DFT results

We ran DFT (PBEsol) on ZnIr2Si2 [No. 164] and found that its DOS near EF (about ±0.4 eV) is 0.307 states/eV per atom.
When nickel at the palladium position in PdPt5Si3 [No. 5] (site fraction 1/4) is calculated with DFT (PBE), the DOS near EF (about ±0.4 eV) is 0.301 states/eV per atom.
When Sn3Si5 [No. 160] is calculated with RPBE, the DOS near EF (about ±0.4 eV) is 0.049 states/eV per atom.
When Mn2VTiB2 [No. 42] is calculated with revTPSS, the DOS near EF (about ±0.4 eV) is 0.804 states/eV per atom, the spin polarisation in the vicinity of the Fermi level is 5.88 % and the max. atomic spin moment ms is 0.619 Bohr magnetons.
When a neutral lanthanum-on-titanium antisite defect in TiLaGe2 [No. 63] (supercell of 32 atoms) is calculated with DFT (PBEsol), the DOS near EF (about ±0.4 eV) is 0.684 states/eV per atom.
When a neutral N vacancy (site 4 of 7) in W6MoN7 [Cm] (42-atom cell) is calculated with DFT (PBE), the DOS near EF (about ±0.4 eV) is 0.469 states/eV per atom.
When Ti3LiS6 [No. 164] is calculated with PBE+D3(BJ) (remark: doubtful), the DOS near EF (about ±0.4 eV) is 0.350 states/eV per atom.
We ran DFT (PBE) on scandium at the niobium position in Ta3NbO8 [No. 123] (site fraction 1/4) (remark: doubtful) and found that its DOS near EF (about ±0.4 eV) is 0.805 states/eV per atom.
When oxygen at the nitrogen position (next to 4 Ta and 2 W) in W2VTa3N6 [No. 25] (16.7% O doping) is calculated with vdW-DF-cx, the DOS near EF (about ±0.4 eV) is 0.481 states/eV per atom.
We ran MS2 on Si2CGe [No. 156] and found that its DOS near EF (about ±0.4 eV) is 0.138 states/eV per atom.
When bismuth at the niobium position in NbBaS3 [No. 194] (site fraction 1/6) is calculated with r2SCAN+SOC (remark: doubtful: the average over energy may be far from the value at the Fermi level itself, and can even change the other way), the DOS near EF (about ±0.4 eV) is 0.091 states/eV per atom.
We ran DFT (PBE) on zirconium at the hafnium position in Ti2HfN3 [No. 164] (25% Zr doping) (remark: doubtful: the k-mesh, or the interpolation on it, may be too coarse) and found that its DOS near EF (about ±0.4 eV) is 0.381 states/eV per atom.
We ran revTPSS on molybdenum at the tantalum position in W4TaY [No. 216] (site fraction 1/4) and found that its DOS near EF (about ±0.4 eV) is 0.455 states/eV per atom.
When lead at the indium position in InPd2Sr2 [No. 15] (25% Pb doping) is calculated with DFT (PBE), the DOS near EF (about ±0.4 eV) is 0.479 states/eV per atom.
When Sb substituting for Ga in A15 Nb3Ga [Pm-3n] (1 in 8) is calculated with r2SCAN meta-GGA, the DOS near EF (about ±0.4 eV) is 1.160 states/eV per atom.
When a neutral cobalt-site vacancy (next to 8 Co and 4 Ti) in Co6TaTi [No. 123] (supercell of 32 atoms) is calculated with MS2, the DOS near EF (about ±0.4 eV) is 0.713 states/eV per atom.
When β-MnO2 [P42/mnm] is calculated with LAK, the DOS near EF (about ±0.4 eV) is 0.029 states/eV per atom and the max. atomic spin moment ms is 2.754 Bohr magnetons. Measurements on it find an ordered moment of 2.34 μB (for Mn).
We ran DFT (PBE) on SnSi3Ge4 [No. 156] and found that its DOS near EF (about ±0.4 eV) is 0.098 states/eV per atom.
When YLaSe2 [No. 123] is calculated with WC, the DOS near EF (about ±0.4 eV) is 0.514 states/eV per atom.
We ran SCAN on a neutral O interstitial in Al [Fm-3m] (27-atom cell) and found that its DOS near EF (about ±0.4 eV) is 0.359 states/eV per atom.
We ran TPSS on tungsten at the hafnium position (site 5 of 5) in TiHf7C4N4 [No. 25] (site fraction 1/14) and found that its DOS near EF (about ±0.4 eV) is 0.248 states/eV per atom.
We ran DFT (PBEsol) on Hf2VC3 [Immm] and found that its DOS near EF (about ±0.4 eV) is 0.345 states/eV per atom, its direction-averaged Drude plasma frequency is 4.367 eV, its direction-averaged ρλ is 12.86 10⁻¹⁶ Ω m² and its mixing energy relative to HfC and VC in the Fm-3m structure is 118.4 meV/atom.
When nitrogen at the carbon position (next to 1 Mo and 3 Si) in MoSiC2 [No. 186] (25% N doping) is calculated with DFT (PBE), the DOS near EF (about ±0.4 eV) is 0.512 states/eV per atom.
We ran r2SCAN meta-GGA on rock-salt HfN [Fm-3m] and found that its DOS near EF (about ±0.4 eV) is 0.297 states/eV per atom, its shear modulus (VRH average) is 169.0 GPa, its VRH-averaged elastic modulus E is 425.0 GPa, its C11 is 626.9 GPa, its C12 is 124.8 GPa and its C44 is 129.0 GPa. In the lab, it shows a shear modulus of 202 GPa (cubic), a Young's modulus of 530 GPa (fcc), a C11 of 679 GPa (295 K, neutron scattering), a C12 of 119 GPa (295 K, neutron scattering) and a C44 of 150 GPa (295 K, neutron scattering).
We ran DFT (PBEsol) on a sheet of TaPt3S8 (remark: doubtful) and found that its DOS near EF (about ±0.4 eV) is 0.269 states/eV per atom.
We ran DFT (PBEsol) on Ti2CN [No. 123] and found that its DOS near EF (about ±0.4 eV) is 0.299 states/eV per atom.
We ran DFT (PBE) on a neutral copper-site vacancy in CuLi2S2 [No. 25] (supercell of 30 atoms) and found that its DOS near EF (about ±0.4 eV) is 0.569 states/eV per atom.
We ran SCAN on Ga3Te4 [No. 227] and found that its DOS near EF (about ±0.4 eV) is 0.288 states/eV per atom.
We ran r2SCAN meta-GGA on a neutral sulfur-site vacancy (site 2 of 4) in Mo2WTaS8 [No. 187] (supercell of 36 atoms) and found that its DOS near EF (about ±0.4 eV) is 0.203 states/eV per atom.
When SnRuBa2O6 [No. 123] is calculated with DFT (PBEsol), the DOS near EF (about ±0.4 eV) is 0.400 states/eV per atom and the spin polarisation in the vicinity of the Fermi level is 0.52 %.
When vanadium at the molybdenum position (next to 8 Al and 4 Cu) in Al5CuMo2 [No. 123] (12.5% V doping) is calculated with DFT (PBEsol), the DOS near EF (about ±0.4 eV) is 0.249 states/eV per atom.
When MoTiSe4 [No. 187] is calculated with PBE+D3(BJ) (remark: doubtful: the average over energy may be far from the value at the Fermi level itself, and can even change the other way), the DOS near EF (about ±0.4 eV) is 0.298 states/eV per atom.